Calculated properties

* IrPdSi2 [P2_1/m]: DFT-LDA calculated band gap 0.0 eV
* CrMn3Te8 [R-3m]: HSE calculated band gap 0.0 eV
* NbRh2Al, (110)-oriented film, ~8 Å thick: HISS calculated band gap 0.0 eV
* MgLaCuGa2 [I-4m2], (1 0 0) slab, slab thickness = 6.4 Å: SG4 calculated band gap 0.0 eV
* KCuTe [P-6m2], (11-20) slab, slab thickness = 6.6 Å: HLE16 calculated band gap 2.6 eV
* La3AuZn2 [P4/mmm], (110) surface, 10.5 Å film: HISS calculated band gap 0.0 eV
* BaLaAgS3 [P2_1/m], (0 1 0) slab, slab thickness = 4.2 Å: HISS+SOC calculated band gap 3.5 eV
* A-type Gd2O3, (11-20) slab, slab thickness = 5.6 Å: EV93 calculated band gap 1.4 eV [expt.: bulk Gd2O3 (Ia-3): band gap = 5.3 eV (approximate)]
* Mg2Zn3Al2 [C2/m], (1 1 0) slab, slab thickness = 11.1 Å: HSE12 calculated band gap 0.0 eV
* GaAl4P2As3 [R3m], (11-20) slab, slab thickness = 4.0 Å: HSE calculated band gap 2.7 eV
* Y2AsSb [P6_3/mmc]: HSE calculated band gap 0.0 eV
* NiSiO3 [C2/c], (0 0 1) slab, slab thickness = 7.3 Å: HSE (remark: doubtful: the cells may differ in a second way, such as a distortion that only some of them made, so their differences needn't come from the stated change) calculated band gap 3.5 eV
* Ga2Al3N5 [Imm2]: HSE calculated band gap 4.4 eV [expt.: Ga2Al3N5 (alloy, P63mc): band gap = 5.0 eV (film, 10 K, band-edge photoluminescence peak)]
* HfZrAsP [P-6m2], (11-20) slab, slab thickness = 3.7 Å: r²SCAN calculated band gap 0.0 eV
* PdCuIn4 [I422], (1 0 0) slab, slab thickness = 6.6 Å: r2SCAN+SOC calculated band gap 0.0 eV
* Y3RhIn3Ge2 [P-62m]: r²SCAN calculated band gap 0.0 eV